DFT (PBEsol) predicts that the (11-20) surface of MgCdTe2 [R3m] (4.6 Å film) has an E_surf of 0.27 J/m².
HSE06 hybrid DFT gives Ge substituting for Ga in Pt2AgGa [P4/mmm] (1 in 8) a density of states N(E) averaged over approximately EF ± 0.4 eV of 0.206 states/eV per atom.
DFT (PBEsol) predicts that Ti2CoSi2(100) [No. 127] (8.8 Å thick film) has a density of states N(E) averaged over approximately EF ± 0.2 eV of 0.594 states/eV per atom.
DFT-LDA gives MoNb2Se4Te2 [No. 156] (remark: doubtful: a missing or small moment may come from starting with too little spin, or none) a largest single-site spin moment (m_max) of 0.000 μ_B.
MS0 predicts that WCr3Ag2Sc2O16 [No. 115] has a reciprocal of the direction-averaged inverse hole effective mass of 2.597 m₀.
r2SCAN meta-GGA gives Ta26CaC27 [No. 225] a density of states N(E) averaged over approximately EF ± 0.4 eV of 0.280 states/eV per atom.
r2SCAN meta-GGA gives CoMoVTi(110) [No. 99] (6.4 Å thick film) a workfunction of 4.45 eV.
r2SCAN meta-GGA predicts that AuCa2Sr2 [No. 12] has a density of states N(E) averaged over approximately EF ± 0.4 eV of 0.993 states/eV per atom.
r2SCAN meta-GGA gives GaNaSi(11-20) [No. 194] (4.1 Å thick film) an EA of 2.50 eV.
HSE06 hybrid DFT gives Ga2Ti2Y(100) [No. 139] (4.0 Å thick film) a calculated Eg of 0.00 eV.
evGW0@r2SCAN predicts that Y2CaSe4 [No. 10] has a calculated maximum gap around the Fermi energy of 2.532 eV and a calculated electronic gap between occupied and empty levels of 2.532 eV.
GAM predicts that Cu7Ag2(110) [No. 71] (8.4 Å thick film) has a density of states N(E) averaged over approximately EF ± 0.2 eV of 0.284 states/eV per atom.
N12 gives LaS2 [Immm] a formation energy per atom of -1.77 eV per atom. Measurements on LaS2 (phase not stated) find a formation enthalpy of -656 kJ/mol (298 K).
r2SCAN meta-GGA gives AlZn2Ba(11-20) [No. 166] (6.6 Å thick film) a density of states N(E) averaged over approximately EF ± 0.2 eV of 0.492 states/eV per atom.
HISS gives Ir at the Co position (Ir_Co) in CoRuV6 [No. 200] (1 in every 4 substituted) a density of states N(E) averaged over approximately EF ± 0.4 eV of 0.466 states/eV per atom.
DFT (PBEsol) predicts that a neutral Zr vacancy (next to 2 C and 1 O) in Zr4CO [Pnc2] (24-atom cell, from the pure elements) has a formation energy of 4.09 eV.
r2SCAN meta-GGA predicts that LuYLa2O6 [No. 14] has a formation energy per atom of -3.78 eV per atom.
PET-OMat-S (machine-learned potential) gives AuRhSr2N [No. 123] a GH of 33.60 GPa, an E_Hill of 86.21 GPa, a second-order elastic constant C11 of 103.4 GPa, a second-order elastic constant C12 of 23.39 GPa, a second-order elastic constant C13 of 32.53 GPa and a second-order elastic constant C33 of 269.2 GPa.
DFT-LDA predicts that a neutral Sb-on-Se antisite (Sb_Se) in Cu3SbSe4 [No. 215] (pure-element reservoirs, 32-atom supercell) (remark: doubtful: it includes the strain energy of another functional's geometry) has a formation energy of 0.88 eV.
HSE06 hybrid DFT gives a neutral Mn-on-Ti antisite (Mn_Ti) in MnTi2Ba3O9 [No. 164] (supercell of 45 atoms) (remark: doubtful: the cells may differ in a second way, such as a distortion that only some of them made, so their differences needn't come from the stated change) a calculated maximum gap around the Fermi energy of 2.423 eV and a calculated electronic gap between occupied and empty levels of 2.423 eV.
r2SCAN meta-GGA gives Ni2ScB2C [No. 139] a volume of 10.0 Å³/atom.
HSE03 predicts that TaSc8(001) [No. 139] (9.0 Å thick film) (remark: doubtful: it includes the strain energy of another functional's geometry) has an E_surf of 1.21 J/m².
r2SCAN+D3(BJ) predicts that a sheet of orthorhombic SiAs2 [Pbam] (2 layers) has an IP of 5.30 eV.
BEEF-vdW predicts that MnSrTeO6(11-20) [No. 149] (5.1 Å thick film) has an EA of 5.37 eV.
r2SCAN meta-GGA gives the neutral Ag vacancy (V_Ag) (site 4 of 5) in GaZn3Ag12 [No. 123] (pure-element reservoirs, 32-atom supercell) a formation energy of 0.64 eV.
PBEsol+SOC gives Co6USc3Ge2 [No. 156] a density of states N(E) averaged over approximately EF ± 0.4 eV of 1.104 states/eV per atom and a mixing energy relative to U2Co3Ge and Sc2Co3Ge in the P63/mmc structure of 20.08 meV atom⁻¹.
r2SCANh gives Ni at the Ag position (Ni_Ag) (site 2 of 2) in GaAg2BO4 [No. 82] (x_Ni = 25%) a calculated maximum gap around the Fermi energy of 0.530 eV, a calculated electronic gap between occupied and empty levels of 0.375 eV, a net μ_spin per cell of 1.001 μ_B and a largest single-site spin moment (m_max) of 1.019 μ_B.
mBEEF predicts that Ru6NbTa5 [No. 12] has a density of states N(E) averaged over approximately EF ± 0.4 eV of 0.648 states/eV per atom.
optB86b-vdW+U predicts that cubic Mn2O3 has a calculated maximum gap around the Fermi energy of 0.298 eV and a calculated electronic gap between occupied and empty levels of 0.000 eV. Experiment gives Mn2O3 (Ia-3) a band gap of 1.4 eV (film, optical absorptance).
PET-OMAD-S (machine-learned potential) gives Pt6Al6Nb3Ti [No. 25] a bulk modulus B of 172 GPa.
HSE06 hybrid DFT gives La2Sr(10-10) [No. 164] (6.6 Å thick film) (remark: doubtful: it includes the strain energy of another functional's geometry) an E_surf of 0.63 J/m².
DFT (PBEsol) predicts that a slab cut parallel to the (10-10) plane of Al3IrCa3Si2 (~12 Å thick, indexed on the ordered crystal's axes, outermost Ca replaced by Mg) has a density of states N(E) averaged over approximately EF ± 0.2 eV of 0.483 states/eV per atom.